First-principles data

Sn2Ge3SiN8 in R3m, neutral Sn vacancy (6-fold site), 28-atom cell by SCAN+rVV10 => calculated widest gap near the Fermi level 0.229 eV, calculated gap between filled and empty levels 0.000 eV
Ag1 Mg1 P1 in F-43m, (110) slab, slab thickness = 4.3 Å by HSE06 => surface energy 0.65 J/m²
O9 Pb3 Sn2 Ti1 in P3m1, neutral V_{Pb} (site 1 of 3), 30-atom cell, μi = μi(pure element) by vdW-DF (remark: doubtful: it includes the strain energy of another functional's geometry) => defect formation energy 4.76 eV
RbTlO in C2/m by PBEsol => energy of formation -0.96 eV per atom
SrSnO₃ (strontium stannate) in Cmcm, Bi_{Sn}, 1 out of 6 by DD-r²SCANH (remark: doubtful) => calculated widest gap near the Fermi level 1.435 eV [measured: undoped SrSnO3 (Pnma): band gap = 3.9 eV (powder, 295 K, UV-Vis-NIR reflectance)]
As1 Ga2 P1 in Pca2₁, (110) slab, slab thickness = 9.6 Å by HSE06 => surface energy 0.73 J/m²
Mg2 S1 Se2 Zn1 in Cmc2₁, (100) slab, slab thickness = 18.5 Å by TM => ionization potential 6.07 eV
CaI2 in R-3m, neutral I vacancy, 36-atom cell by r²SCAN+D3(BJ) => mean outward shift of the defect site's first shell of neighbours -0.093 Å, largest shift of a host atom 0.124 Å
Ge3 Ir4 La2 Rh1 in C222, Pt_{Ir} (site 1 of 3), 1 out of 12 by MACE-MPA-0 (machine-learned potential) => substitution energy -0.20 eV
K1 Na2 P1 in Pmmn, (100) slab, slab thickness = 9.8 Å by PBEsol+D3(BJ) (remark: doubtful: it includes the strain energy of another functional's geometry) => surface energy 0.67 J/m²
Ga8 S2 Se5 Te1 in P1, P_{S} (site 1 of 2), 1 out of 4 by r²SCAN+D3(BJ) (remark: doubtful: the moment doesn't fit the electron count, so bands are partly filled on this k-mesh) => net spin moment of the cell 0.556 μB, largest spin moment on one atom 0.085 μB
Bi2 Ga1 In1, thin (110)-oriented layer, thickness: approx. 13 Å, indexing: ordered cell by HSE03 (remark: doubtful) => density of states within about 0.2 eV of the Fermi level 0.356 states/eV per atom
ZnGePAs in Cc, (010) surface, 15.7 Å film by OFR2 => ionization potential 5.11 eV
SnAu2F8 in P-1 by SevenNet-l3i5+D3(BJ) (machine-learned potential) => volume 15.8 Å³ per atom
Ti2Rh in I4/mmm, V substituting for Ti, 1 in 18 by HSE06 => substitution energy 0.53 eV
Al4 Co1 Ir1 Ni2 in I4mm, neutral V_{Ni} (14-fold site), 32 atoms per supercell by BLYP => density of states within about 0.4 eV of the Fermi level 0.499 states/eV per atom, spin polarisation near the Fermi level -0.74 %, net spin moment of the cell 0.406 μB, largest spin moment on one atom 0.267 μB
tetragonal perovskite strontium hafnate, Te_{Hf}, with 12.5% tellurium by DD-r²SCANH (remark: doubtful: the cell's symmetry or starting geometry may have kept it from a lower structure) => calculated widest gap near the Fermi level 4.209 eV, calculated gap between filled and empty levels 4.209 eV [measured: undoped SrHfO3 (cubic perovskite, Pm-3m): band gap = 6.1 eV]
Cu1 Ni1 Pd1 in I4mm by EAM (force field) (remark: without LO-TO splitting) => top optical phonon 235 cm⁻¹
Co7 Ir4 Mn1 W4 in Cm, near configuration by r2SCAN (remark: doubtful) => lattice constant a 10.44 Å, lattice constant b 8.493 Å, lattice constant c 9.224 Å, shortest distance between the two Mn atoms 2.555 Å
Mg5Rh6Bi in Cmmm, (010) surface, 19.8 Å film by N12 => work function 4.00 eV
Al1 Cr1 in Fd-3m by LAK => largest spin moment on one atom 3.095 μB
Mg2MnNi3 in P63/mmc, (10-10) surface, 12.7 Å film by HSE06 => density of states within about 0.2 eV of the Fermi level 0.297 states/eV per atom, spin polarisation near the Fermi level -11.28 %, largest spin moment on one atom 3.897 μB
YAlO₃ (yttrium orthoaluminate) in Pnma, Cr_{Al}, 1 out of 8 by LDA+U => net spin moment of the cell 3 μB, largest spin moment on one atom 2.765 μB
Fe2CoPd3 in P4/mmm by BLYP+SOC => density of states within about 0.2 eV of the Fermi level 0.977 states/eV per atom, largest spin moment on one atom 2.894 μB, largest orbital moment on one atom, in size 0.123 μB
Br2 Cs1 In1 in C2/c, neutral V_{In}, 32-atom cell, μi = μi(pure element) by LDA (remark: doubtful: it includes the strain energy of another functional's geometry) => defect formation energy 0.69 eV
K1 Na2 Se4 V1 in I-42m by PET-OMAD-S (machine-learned potential) (remark: without LO-TO splitting) => top optical phonon 369 cm⁻¹
Ag2 Al1 Ga1 O4 in I-4 by MACE-MPA-0 (machine-learned potential) => energy of formation -1.66 eV per atom
Au2Zn2In in I4/mmm, neutral Zn-on-In antisite, 25-atom cell by TM => density of states within about 0.4 eV of the Fermi level 0.335 states/eV per atom
RbMgMnCl6 in C2 by r²SCAN+rVV10 => volume 27.9 Å³ per atom
Hg2 S4 Se1 Zn3 in I-4m2, (100) slab, slab thickness = 3.9 Å by r²SCAN+D3(BJ)-ATM+SOC (remark: doubtful: it includes the strain energy of another functional's geometry) => surface energy 0.40 J/m²
InAl5Sb6 in Pm, neutral Sb-on-Al antisite (site 5 of 5), 24-atom cell, from the pure elements by r²SCAN+rVV10 (remark: doubtful: it includes the strain energy of another functional's geometry) => defect formation energy 1.94 eV
Cd4 Hg1 Se1 Te4 in P1 by SCAN => hole mass (harmonic mean over directions) 0.122 m_e